Computed values

[r2SCAN+rVV10] (111)-oriented indium surface in Im-3m, #229, 14.3 Å thick layer: work function = 4.13 eV [expt.: In (phase not stated): work function 4.12 eV (polycrystal or average over low-index faces)]
[DFT (LDA)] (010)-oriented TiAl2 surface in Cmmm, #65, 6.0 Å thick layer: work function = 4.17 eV
[DFT (LDA)] (11-20)-oriented PtSeTe surface in P3m1, #156, 5.9 Å thick layer: work function = 5.47 eV
[DFT-PBEsol] (11-20)-oriented MnVC2 surface in P-6m2, #187, 8.0 Å thick layer (remark: doubtful): work function = 4.37 eV
[DFT-PBE] Pt2SeTe3 in Cm, (010) surface, 4.0 Å film: work function = 4.14 eV
[DFT-r2SCAN] (110)-oriented ordered W0.8Mo0.2 surface in C2/m, #12, 4.2 Å thick layer: work function = 4.44 eV
[DFT-PBE] (010)-oriented NbW2 surface in Fmmm, #69, 9.1 Å thick layer: work function = 4.62 eV
[DFT-PBE] C54 TiSi2 in Fddd, (001) surface, 6.4 Å film: work function = 3.78 eV [expt.: TiSi2 (Fddd): work function 4 eV (approximate mid-value of reported values)]
[DFT-PBEsol] niccolite (nickel arsenide), (11-20) face, 7.3 Å thick layer: work function = 5.00 eV
[DFT-PBEsol] (100)-oriented Nb2WRuN3 surface in Imm2, #44, 10.5 Å thick layer: work function = 3.75 eV
[DFT-PBEsol] (001)-oriented η-AuSn4 surface in Ccce, #68, 6.5 Å thick layer: work function = 4.10 eV
[DFT (LDA)] (110)-oriented ZrTaC2 surface in P4/mmm, #123, 6.9 Å thick layer: work function = 3.67 eV
[DFT-PBE] (0001)-oriented WRh3 surface in P6_3/mmc, #194, 4.4 Å thick layer: work function = 5.10 eV
[rVV10+SOC] InSbSeTe2 in R3m, #160, sheet, thickness of 2 layers (remark: doubtful): work function = 5.20 eV
[DFT (LDA)] YPb3 in Pm-3m, (111) surface, 17.0 Å film: work function = 4.04 eV
[DFT-PBE] (001)-oriented beta-tungsten surface, 8.2 Å thick layer: work function = 3.92 eV [expt.: W (Im-3m): work function 4.6 eV ((001) face, contact potential difference)]
[DFT-PBEsol] HfWC, (11-20) film, about 8 Å thick, with Ta for the outermost Hf: work function = 3.93 eV
[DFT (LDA)] (100)-oriented ordered Zr0.5Ti0.5Si surface in Pmn2_1, #31, 7.5 Å thick layer: work function = 3.98 eV
[DFT-r2SCAN] (100)-oriented ordered Mg0.5Zn0.5O surface in Cmmm, #65, 7.9 Å thick layer: work function = 6.05 eV
[DFT-PBE] Si2CGe in R3m, (11-20) surface, 8.8 Å film: work function = 4.68 eV
[SCAN] (001)-oriented cubic strontium disilicide surface, 8.2 Å thick layer: work function = 3.59 eV
[DFT (LDA)] (110)-oriented rhodium metal surface, 13.4 Å thick layer: work function = 5.04 eV [expt.: work function 4.8 eV ((110) face)]
[DFT-PBEsol] (010)-oriented NbW3Ti2C6 surface in C2/m, #12, 4.6 Å thick layer: work function = 4.30 eV
[DFT (LDA)] (001)-oriented MnP-type nickel monosilicide surface, 5.6 Å thick layer: work function = 4.40 eV [expt.: NiSi (Pnma): work function 4.82 eV]